| compound | space group | system | theory | result | experiment |
|---|---|---|---|---|---|
| CaScS2 | R-3m | Cd substituting for Ca, 1 in 7 | rev-vdW-DF2 | DOS near E_F (about ±0.4 eV) 0.454 states/eV per atom | - |
| orthorhombic AuLaSrSTe2 | Cmcm, orthorhombic | (010) surface plane, 21.6 Å thick film | r2SCAN meta-GGA | E_vac − E_CBM 2.78 eV | - |
| Cs2KRbSe6 | Cm | - | HSE06 hybrid DFT | calculated band gap E_g 1.79 eV | - |
| kesterite-type CZGeS | - | - | r2SCAN0 | calculated largest energy gap near the Fermi level 3.056 eV; calculated highest occupied to lowest unoccupied eigenvalue gap 3.056 eV | band gap 2.11 eV (10 K, optical transmission) |
| MnSnSe4 | P2/m | sheet, 3 layers | TASK | work function Φ 5.86 eV | - |
| rhombohedral TlCaTeI | R3m, rhombohedral | - | SCAN+rVV10 | calculated lowest direct bandgap 2.684 eV | - |
| cubic GaCoMnNb | F-43m, cubic | (110) surface plane, 6.2 Å thick film | DFT (PBEsol) | work function Φ 4.56 eV | - |
| Co2HfSi2 | I4/mmm | - | OFR2 | DOS near E_F (about ±0.4 eV) 0.530 states/eV per atom | - |
| monoclinic In5CuPd6 | C2/m, monoclinic | - | optB88-vdW | DOS near E_F (about ±0.4 eV) 0.373 states/eV per atom | - |
| hexagonal OsScGe | P-62m, hexagonal | - | SevenNet-l3i5 (machine-learned potential) | formation energy from the elements -0.64 eV per atom | - |
| monoclinic Mo2UO6 | C2/m, monoclinic | - | HSE06 hybrid DFT | magnetic moment per atom 0.22 μB/atom | - |
| rhombohedral ThOI2 | R3m, rhombohedral | freestanding sheet, thickness 1 layer | r2SCAN+D3(BJ) | E_vac − E_CBM 4.09 eV | - |